Simulation summary

Ni2PSb2Cl (P21) was studied in DFT (PBEsol), where its atomic volume equals 17.4 Å3/atom.
tetragonal intermetallic ScTi4Ga5 (P4/mmm) was studied in DFT (PBEsol), where its atomic volume equals 15.6 Å3/atom.
ZrW2MoC4 (C2/m) was studied in vdW-DF2, where its atomic volume equals 11.8 Å3/atom.
C3H6N10O3 (P1) (at 4 GPa) was studied in r2SCAN+D3(BJ), where its atomic volume equals 8.1 Å3/atom. As measured, C3H6N10O3 (P1) at ambient pressure has a volume of 9.53 Å³/atom (296 K, diffraction).
Within DFT (PBEsol), Al3Sb2As (Cmcm) is found to have an atomic volume of 21.4 Å3/atom.
Within r2SCAN meta-GGA, hexagonal Ni3Hf3Ge2Si (P-62m) is found to have an atomic volume of 14.9 Å3/atom.
Within r2SCAN meta-GGA, monoclinic chromium arsenide CrAs2 (C2/m) is found to have an atomic volume of 15.1 Å3/atom.
monoclinic intermetallic Pd3Fe7 (C2/m) was studied in r2SCAN meta-GGA, where its atomic volume equals 13.2 Å3/atom.
orthorhombic zinc cadmium sulfide Zn2CdS3 (Cmc2_1) was studied in DFT (PBEsol), where its atomic volume equals 21.0 Å3/atom.
Within DFT (PBEsol), orthorhombic intermetallic Nb3Ru6Ti2Al (Immm) is found to have an atomic volume of 14.7 Å3/atom.
hexagonal strontium manganese nitride Sr3MnN3 (P6_3/m) (+1% biaxial strain in the (0001) plane) was studied in PET-OMat-S (machine-learned potential), where its atomic volume equals 19.8 Å3/atom.
rhombohedral Al5NAs2Sb2 (R3m) was studied in MS1, where its atomic volume equals 23.1 Å3/atom.
Within vdW-DF3-opt2, cubic barium zinc tungsten oxide Ba2ZnWO6 (Fm-3m) is found to have an atomic volume of 13.5 Å3/atom. Experiment gives Ba2ZnWO6 (Fm-3m) a volume of 13.37 Å³/atom (diffraction).
Within optB88-vdW, trigonal SnS2O6 (P-3m1) is found to have an atomic volume of 15.1 Å3/atom.
Within vdW-DF2, hexagonal cesium zinc phosphide CsZnP (P-6m2) (-0.8% uniaxial strain along [1-100]) is found to have an atomic volume of 30.5 Å3/atom.
C6H12Se2 (P-1) was studied in PET-OMAD-S+D3(BJ) (machine-learned potential), where its atomic volume equals 9.7 Å3/atom.